Simulation summary

We ran HSE06 on Lu3Ru2Ni (space group P4/mmm) and found that its theoretical Eg is 0.00 eV.
We ran TM on the (110) surface of PdCu2Al (space group F-43m) (6.3 Å film) and found that its theoretical Eg is 0.00 eV.
We ran HSE06 on Y8Cu3Au3Zn2 (space group I4/mmm, No. 139) and found that its theoretical Eg is 0.00 eV.
We ran r2SCAN+rVV10 on the (100) surface of YAgSe2 (space group P-421m) (9.9 Å film) and found that its theoretical Eg is 1.86 eV.
Measurements on Sr3V2O8 (R-3m) find a band gap of 3.45 eV (powder, 295 K, UV-visible diffuse reflectance). We ran r2SCAN on Sr3V2O8 (space group R-3m) and found that its theoretical Eg is 4.05 eV.
We ran HSE12s on MoRuAl (space group I4mm, No. 107) and found that its theoretical Eg is 0.00 eV.
When BaSrPtSi (space group R3m, No. 160) is calculated with SOGGA, the theoretical Eg is 0.00 eV.
We ran HSE12s on CeS2 (space group Fm-3m) and found that its theoretical Eg is 1.77 eV.
We ran HSE06 on the (11-20) surface of IrCo2AgAl4 (space group R-3m) (6.3 Å film) and found that its theoretical Eg is 0.00 eV.
When TaV5 (space group P2/m, No. 10) is calculated with HSE06 (remark: doubtful: it relaxed to a cell whose proportions differ from the given one's by over 8%), the theoretical Eg is 0.00 eV.
When Be2Y2SiO7 (space group P-421m) is calculated with HISS, the theoretical Eg is 7.94 eV.
We ran HSE06 on the (11-20) surface of Ba2Rh (space group P-3m1, No. 164) (4.4 Å thick film) and found that its theoretical Eg is 0.00 eV.
When Zr3TaC2N2 (space group R-3m, No. 166) is calculated with PBEsol, the theoretical Eg is 0.00 eV.
When V3Te2Se4 (space group Cm, No. 8) is calculated with r2SCAN+D3(BJ), the theoretical Eg is 0.00 eV.
When Mg4Pb4Te3SSe4 (space group P1, No. 1) is calculated with r2SCANh, the theoretical Eg is 1.35 eV.
We ran SCAN+rVV10 on Ag3Cl4F2 (space group Imm2, No. 44) and found that its theoretical Eg is 0.00 eV.